At the vdW-DF3-opt2 level, hexagonal ZnS shows a volume of 19.7 Å³ per atom. In the lab, ZnS (P63mc) shows a volume of 19.81 Å³/atom (diffraction).
At the r2SCAN0 level, green phase BaY2CuO5 shows a calculated band gap Eg of 5.29 eV.
According to r2SCAN0, AgAsSe2 (R-3m) has a calculated Eg^dir of 1.84 eV. Experimentally, AgAsSe2 (rocksalt (B1), Fm-3m) has a band gap of 0.9 eV.
According to revTPSS, orthorhombic PrScO3 (Pnma, no. 62) has a unit-cell edge length a of 5.808 Å, a lattice constant b of 8.055 Å and a cell length c of 5.615 Å. Experimentally, PrScO3 (Pnma) has a = 5.78, b = 8.024, c = 5.607 Å (orthorhombic perovskite, Pnma setting, powder X-ray diffraction, on the paper's own axes).
At the r2SCAN0 level, Na2Ti2As2O (I4/mmm) shows a net magnetization of 0.29 Bohr magnetons per atom.
According to r2SCAN+D4, with HSE06's ε∞, ErFeO3 orthoferrite has a static dielectric constant of 27.6.
At the RPBE level, LBO (LiB3O5) (Pna21) (remark: it relaxed far from the starting structure) shows an enthalpy of formation of -2.29 eV/atom. Experiment gives LiB3O5 (Pna21) a formation enthalpy of -2.683 eV/atom (polycrystal, 298 K, solution calorimetry).
According to BEEF-vdW, δ′-LiAl3 has an isotropic shear modulus of 45.9 GPa, an isotropic modulus of elasticity E of 112 GPa, an isotropic Poisson's ratio of 0.224, an elastic modulus C11 of 139 GPa, an elastic modulus C12 of 32.3 GPa and an elastic modulus C13 of 32.3 GPa.
At the r2SCAN0 level, orthorhombic BaHo2ZnO5 (Pnma, no. 62) shows a unit-cell edge length a of 12.215 Å, a lattice constant b of 5.656 Å and a cell length c of 7.001 Å. As measured, it has a = 7.071, b = 12.342, c = 5.712 Å (orthorhombic green phase (BaY2CuO5 type), (Pbnm setting, x-ray powder Rietveld refinement, on the paper's own axes).
According to AM05, monoclinic LiCrGe2O6 (P21/c, no. 14) has an isotropic shear modulus of 56.4 GPa, an isotropic modulus of elasticity E of 143 GPa, an isotropic Poisson's ratio of 0.264, an elastic modulus C11 of 186 GPa, an elastic modulus C12 of 82.7 GPa and an elastic modulus C13 of 67.1 GPa.
According to r2SCAN+D4, zhangpeishanite (BaClF) has a sound velocity, longitudinal of 4.09 km s⁻¹, a shear-wave speed of 2.16 km s⁻¹ and a Debye temperature θD of 252 K.
According to r2SCANh, orpiment (As2S3) has a calculated Eg^dir of 3.13 eV. Experimentally, As2S3 (phase not stated) has a smallest direct gap of 2.8 eV (single crystal, absorption).
At the vdW-DF3-opt2 level, monoclinic Cs2SnP2Se6 (P21/c, no. 14) shows a volume of 32.3 Å³ per atom. Measurements on it find a volume of 32.97 Å³/atom (293 K, diffraction).
According to rVV10, D022 VNi3 has a volume of 11.4 Å³ per atom. As measured, it has a volume of 11.14 Å³/atom (diffraction).
At the r2SCAN meta-GGA level, half-Heusler ErPdBi shows an elastic modulus C44 of 45.5 GPa and an elastic modulus C66 of 45.5 GPa.
At the BEEF-vdW level, B2 TlCl shows an elastic modulus C33 of 34.8 GPa, an elastic modulus C44 of 4.6 GPa and an elastic modulus C66 of 4.6 GPa. Measurements on TlCl (Pm-3m) find a C44 of 7.6 GPa (single crystal).
According to PBE0, hexagonal ScOs2 (P63/mmc, no. 194) has a μ_spin(Os) of 0.40 μB.
According to optB88-vdW, cubic perovskite CsSnCl3 has a calculated band gap Eg of 0.91 eV. In the lab, it shows an optical gap of 2.83 eV (at room temperature, by diffuse reflectance, on a powder).
At the HSEsol level, OsSe2 (Pa-3) shows a volume of 17.1 Å³ per atom. Experiment gives it a volume of 17.52 Å³/atom (diffraction).
According to r2SCAN+D4, euclase (BeAlSiO4(OH)) has a static dielectric constant of 6.5. Experimentally, BeAlSiO4(OH) (P21/c) has a static permittivity of 6.64 (a mean over directions, by parallel-plate capacitance, on a single crystal).
At the revPBE+D3 level, bismuthinite (Bi2S3) shows a volume of 23.6 Å³ per atom. Measurements on Bi2S3 (Pnma) find a volume of 25.35 Å³/atom (diffraction).
According to HSEsol, SmBiW2O9 (Pnma) (remark: 4f levels left out) has a calculated Eg^dir of 4.44 eV.
According to revTPSS, zinc-blende AlP has a sound velocity, longitudinal of 8.00 km s⁻¹, a shear-wave speed of 4.49 km s⁻¹ and a Debye temperature θD of 539 K. In experiments on AlP (F-43m), the Debye temperature is 687 K (300 K).
At the AM05 level, monoclinic CrP4 (C2/c, no. 15) shows a volume of 14.4 Å³ per atom.
At the optB88-vdW level, Li2ZnSnSe4 (Pc) shows an enthalpy of formation of -0.84 eV/atom.
According to r2SCAN, with HSE06's ε∞, distorted inverse spinel LiCuVO4 has a static dielectric constant of 11.8. Experimentally, LiCuVO4 (Imma) has a static permittivity of 7.4 (single crystal, along a, 2 K, linear background of quasi-static polarisation loops).
At the HSEsol level, NaCl-type TmTe (4f electrons treated as valence) shows an elastic modulus C33 of 104 GPa, an elastic modulus C44 of 20.2 GPa and an elastic modulus C66 of 20.2 GPa. In the lab, TmTe (Fm-3m) shows a C44 of 18.6 GPa.
At the HSEsol level, A15 Cr3Ir shows a volume of 13.7 Å³ per atom. In experiments on it, the volume is 12.85 Å³/atom (diffraction).
According to BLYP, cubic SiI4 (Pa-3, no. 205) (remark: it relaxed far from the starting structure) has a volume of 269.8 Å³ per atom. In the lab, it shows a volume of 42.98 Å³/atom (diffraction).
According to vdW-DF2, monoclinic Sm2O3 (C2/m, no. 12) (remark: 4f levels left out) has a calculated band gap Eg of 3.71 eV. In experiments on Sm2O3 (B-form, C2/m), the optical gap is 5.04 eV (film, 298 K, UV absorption edge).
At the optB86b-vdW level, rock-salt EuSe (Fm-3m, no. 225) shows a TO(Γ) frequency of 146 1/cm. Measurements on it find a zone-centre TO phonon of 130 cm⁻¹ (cubic, 4.2 K, Raman scattering).
According to PBE0, Tl3VS4 (I-43m) (on the r2SCAN+rVV10 structure) has a calculated band gap Eg of 3.43 eV. In experiments on it, the band gap is 1.8 eV.